DFT results

Formula	Space group	Case	Functional	Remark	Total magnetic moment per atom [μB/atom]	experimental value
AgCu2Co	#10	-	PBE	-	0.37	-
VNbTi2O8	#8	under biaxial strain of +2% in the (001) plane	PBE+U	-	0.17	-
FeAuOS	#160	under biaxial strain of +2.4% in the (0001) plane	rev-vdW-DF2	-	0.50	-
Fe5Y	#191	-3% biaxial strain parallel to (0001), zero out-of-plane strain	PBEsol	-	1.39	-
V3RuO8	#65	-	PBEsol	-	0.04	-
ZnMnCdSe3	#44	-	PBEsol	not the ground state	0.83	-
TaFeSr2O6	#123	uniaxial [100] strain of +1.5%	r2SCAN	-	0.47	-
bcc Fe	-	-	PBE	-	2.16	saturation moment per atom = 2.2 μB (bcc)
VMnNaF6	#102	+1% biaxial strain parallel to (001), zero out-of-plane strain	LAK	-	0.78	-
T′-phase CuSm2O4	-	-	PBEsol	-	1.40	-
Ni3SO6	R3	spins alternating (10-10) planes	PBE	-	0.00	-
Co6MoTa	#123	under biaxial strain of +4.5% in the (001) plane	LDA	-	0.22	-
VO2	#26	-	revTPSS	not the ground state	0.00	-
Sr2ZrRuO6	I4/m	-	PBEsol	-	0.20	-
Ru4Mn2MoZr	#166	-	PBEsol	-	0.99	-
Sn3Co6TiSi3	#156	-	AM05	-	0.03	-